Simulation summary

formula & space group & system & functional & remark & result & experimental value \\
\hline
Mo4W3Nb2 & P-3m1 & biaxial ε∥ = +0.5%, (0001) plane & HSE & - & computed bandgap 0.00 eV & - \\
ordered SnS1.5Se0.5 & P-1 & - & HSE06+D3(BJ) & - & computed smallest valence-to-conduction band gap at the same k-point 1.567 eV & - \\
ordered ZnS0.4Se0.6 & Imm2 & - & GGA-PBEsol & - & computed bandgap 1.47 eV & ZnS0.4Se0.6 (alloy, F-43m): band gap 2.83 eV (film, optical transmittance) \\
KCs2I3 & P-3m1 & - & DFT-LDA & - & hole effective mass (harmonic mean over directions) 1.070 m₀ & - \\
Zn2SnTe3Se & Cm & - & HSE & doubtful & me* 0.21 m₀ & - \\
ordered Cd0.75Hg0.25Pt & I4/mmm & lattice fixed to that of Cd3Pt4Zn & optB88-vdW & - & density of states N(E) averaged over approximately EF ± 0.2 eV 0.236 states/eV per atom & - \\
CaSr3S4 & P4/mmm & - & DFT-LDA & - & mean atomic volume 25.0 A^3/atom & - \\
Nb2SnSe6 & P-3m1 & - & rev-vdW-DF2 & - & bulk elastic modulus 38 GPa & - \\
Be3Zn2MgAs3H3 & R3 & - & SOGGA & - & computed bandgap 0.00 eV & - \\
Cr2MgO5 & Cmcm & - & PET-OMat-S (machine-learned potential) & doubtful: it relaxed to a cell whose proportions differ from the given one's by over 8% & mean atomic volume 13.1 A^3/atom & - \\
GaCuMg6 & I4/mmm & - & LAK & - & density of states N(E) averaged over approximately EF ± 0.2 eV 0.317 states/eV per atom & - \\
Zr2C & P-3m1 & - & r²SCAN & - & ρ 6.165 g/cm³; mean nearest-neighbour distance 2.303 Å; cell parameter a 3.331 Å; unit cell dimension c 5.451 Å; mean Zr-site bond distance (CN = 3) 2.303 Å & - \\
Sc2SbTe & P-6m2 & lattice fixed to that of Sc2SbSe & r²SCAN & - & ρab (phonon-limited, 300 K) 20.15 μΩ·cm; phonon-induced electrical resistivity in the c direction at 300 K 14.46 μΩ·cm; electron-phonon coupling constant λ 0.172; average distance an electron travels between collisions at 300 K 11.71 nm & - \\
PbSrF6 & R-3 & - & HSE & - & computed smallest valence-to-conduction band gap at the same k-point 5.185 eV & - \\
AgPtMg2 & Cmmm & - & TM & - & computed bandgap 0.00 eV & - \\
TiAg & P-6m2 & 3 + 3 superlattice & r²SCAN & - & density of states N(E) averaged over approximately EF ± 0.4 eV 0.794 states/eV per atom; Drude plasma energy ħω_p averaged over directions 2.883 eV; ħω_p,ab 3.275 eV; Drude plasma frequency for light polarized along c 1.867 eV; bulk resistivity × MFP, directional mean 20.20 10⁻¹⁶ Ω m²; ρλ figure of merit for basal-plane transport 16.17 10⁻¹⁶ Ω m² & - \\
NiTa & P4/nmm & - & vdW-DF & - & density of states N(E) averaged over approximately EF ± 0.2 eV 0.580 states/eV per atom; average Fermi velocity 4.306 10⁵ m/s & - \\
GaIn3N3Sb & R3m & - & MACE-MPA-0 (machine-learned potential) & - & formation energy 0.10 eV per atom & - \\
Na2Ga2O2SSe & Pm & +2% biaxial strain in the (001) plane & r²SCAN & - & largest Na–ligand distance in the first coordination shell 2.394 Å; out-of-plane strain normal to (001) -1.738 % & - \\
ZrSe2I2 & C2/m & biaxial ε∥ = -1%, (001) plane & HSE06+D3(BJ) & - & computed bandgap 1.72 eV & - \\
3R-TaS2 & R3m & -3% [0001] uniaxial strain, lateral dimensions fixed & LAK & - & density of states N(E) averaged over approximately EF ± 0.2 eV 0.726 states/eV per atom; average Fermi velocity 2.756 10⁵ m/s & - \\
CdKAs & P4/nmm & - & PBEsol+D3(BJ) & - & mean atomic volume 25.1 A^3/atom & - \\
CuSiO3 & Pmma & - & r2SCAN+D3(BJ) & not the ground state & formation energy -2.07 eV per atom & - \\
ordered Mg0.75Zn0.25O & Pm-3m & - & GGA-PBEsol & without LO-TO splitting & ω_max(Γ) 517 cm⁻¹ & - \\